First-principles data

* Cd<sub>2</sub>AsSe<sub>4</sub>F in P1: r²SCAN+rVV10 magnetic moment per atom 0.00 μ_B/atom
* NaNbO3 in P-1: DFT (r2SCAN) V/N 16.5 Å³ per atom; vs measured: NaNbO3 (Pbcm): volume = 11.88 Å³/atom (diffraction)
* CrXeF6 in P21/c: r²SCAN+U+rVV10 formation enthalpy -1.88 eV/atom
* lithium manganese nitride (LiMnN) in P4/nmm: hybrid DFT (HSE06) calculated band gap 1.95 eV
* intermetallic MnOs in Pm-3m: DFT (r2SCAN) FM stabilisation energy against the most favourable competing order 73.8 meV per magnetic atom
* niobium molybdenum telluride (Nb<sub>2</sub>MoTe<sub>4</sub>) in P2<sub>1</sub>/m: r²SCAN+rVV10 mass per unit volume 7.36 g/cc, energy relative to competing phases 171 meV per atom, E<sub>coh</sub> per atom 4.52 eV/atom, total density of states (TDOS) at E<sub>F</sub> 0.54 per eV per atom
* Cs2Ni2Mo3O12 in P213: r²SCAN+U modulus of rigidity (G) 32 GPa, E 79 GPa
* NaSc₃Sb₂O₈ in P3̄m1, no. 164: diffusion Monte Carlo on cohesion (with LDA's fixed nodes) cohesive energy E<sub>coh</sub> from diffusion quantum Monte Carlo 5.36 eV/atom